Calculated properties

BaAg2 in P6/mmm; r2SCAN meta-GGA; atomic volume: 29.8 A^3/atom [experimental value: BaAg2 (Imma): volume = 28.16 Å³/atom (diffraction)]
scandium zirconium nitride Sc₂ZrN₂ in P3̄m1; r2SCAN+D4; atomic volume: 14.3 A^3/atom
rubidium sodium magnesium chloride RbNaMgCl₄ in Pmc2₁; r2SCAN meta-GGA; atomic volume: 24.8 A^3/atom
SiS₂F₁₂ in R3̄; optB86b-vdW; atomic volume: 13.3 A^3/atom
Pt-Cu-Sn compound Pt₂CuSn₂ in P3̄m1; r2SCAN+rVV10; atomic volume: 18.4 A^3/atom
potassium lutetium tungstate (KLuW₂O₈) in C2/c; r2SCAN meta-GGA; atomic volume: 12.8 A^3/atom [experimental value: volume = 12.85 Å³/atom (293 K, diffraction)]
iron gallium rhodium oxide FeGaRh₂O₆ in Pmmn; r2SCAN+U; atomic volume: 10.7 A^3/atom
lanthanum scandium oxide La₂ScO₃ in Immm; DFT (PBEsol); atomic volume: 15.5 A^3/atom
Dy-Lu-Zn-Ga compound DyLuZn₂Ga₂ in P3m1; r2SCAN meta-GGA; atomic volume: 19.2 A^3/atom
cubic germanium selenide; r2SCAN meta-GGA; atomic volume: 22.2 A^3/atom [experimental value: GeSe (Pnma): volume = 22.91 Å³/atom (diffraction)]
GeSiTe3 in P-31m; r2SCAN+rVV10; atomic volume: 29.0 A^3/atom
LuAG (LuAG); PBE0; atomic volume: 10.5 A^3/atom
PtAu3 in I4/mmm; r2SCAN meta-GGA; atomic volume: 16.9 A^3/atom
Ti₂Zr₂LaBa₃N₈ in Cm; r2SCAN+rVV10; atomic volume: 16.4 A^3/atom
ferberite (iron tungstate) in P2/c; r2SCAN+U; atomic volume: 11.3 A^3/atom [experimental value: volume = 11.13 Å³/atom (diffraction)]
Zr-Nb compound ZrNb₇ in P4/mmm; r2SCAN meta-GGA; atomic volume: 18.6 A^3/atom
Bi2Te3-type In2Te3 in R-3m; optB86b-vdW; atomic volume: 30.6 A^3/atom [experimental value: In2Te3 (F-43m): volume = 35.18 Å³/atom (diffraction)]
NbInO₂F in P4/mmm; r2SCAN meta-GGA; atomic volume: 14.1 A^3/atom
Y₃SbTe₆ in C2/m; r2SCAN+rVV10; atomic volume: 34.7 A^3/atom
chalcopyrite silver indium telluride; r2SCAN+rVV10; atomic volume: 33.4 A^3/atom [experimental value: volume = 33.02 Å³/atom (diffraction)]
copper magnesium zirconium oxide Cu₂MgZrO₄ in C2/m; r2SCAN meta-GGA; atomic volume: 12.6 A^3/atom
MgZn4S5 in I-4; r2SCAN+rVV10; atomic volume: 19.9 A^3/atom
Ta₂O₃Br₃ in P4/mmm; HSE06 hybrid DFT; atomic volume: 30.1 A^3/atom
Mo2B in Fddd; r2SCAN meta-GGA; atomic volume: 12.2 A^3/atom [experimental value: Mo2B (I4/mcm): volume = 12.15 Å³/atom (diffraction)]